Simulation summary

the NaAuO2(100) surface in C2/m (slab thickness = 6.0 Å) was studied in PBE, where its surface energy σ equals 0.18 J/m^2.
The point defect In_Ga (q = 0) in ordered In0.5Ga0.5S in R3m (supercell of 28 atoms) was studied in HSE06@PBE, where its calculated width of the largest electronic gap close to EF equals 1.793 eV and its calculated gap between the highest occupied and lowest unoccupied levels equals 1.793 eV.
The (100) surface of Li4AgCl5 in I4/mmm (3.7 Å film) was studied in PBEsol, where its VBM depth below vacuum equals 5.92 eV.
Na5Li3HfO6 in R3 was studied in LDA (remark: doubtful: it includes the strain energy of another functional's geometry), where its mixing enthalpy with respect to R-3 Li8HfO6 and R-3 Na8HfO6 equals 12.45 meV/atom.
The point defect v_Si (q = 0) in V6PtSi in Pm-3 (supercell of 32 atoms) was studied in PBE, where its avg. 1NN radial relaxation around the defect (+ outward, − inward) equals 0.047 Å and its largest displacement magnitude among host-lattice atoms equals 0.065 Å.
the MnP-type PdSi(010) surface (slab thickness = 3.5 Å) was studied in MACE-MPA-0 (machine-learned potential) (remark: doubtful), where its surface energy σ equals 1.04 J/m^2.
Within PBE, O substituting for N (next to 3 Mo and 3 W) in W2MoN3 in Pmn21 (16.7% O) is found to have a N(E) within ~0.4 eV of EF of 0.365 states/eV per atom.
Within r2SCAN, Si2N2O in Cmc21 is found to have a volume per atom of 11.9 Å³/atom. Experimentally, it has a volume of 11.81 Å³/atom (diffraction).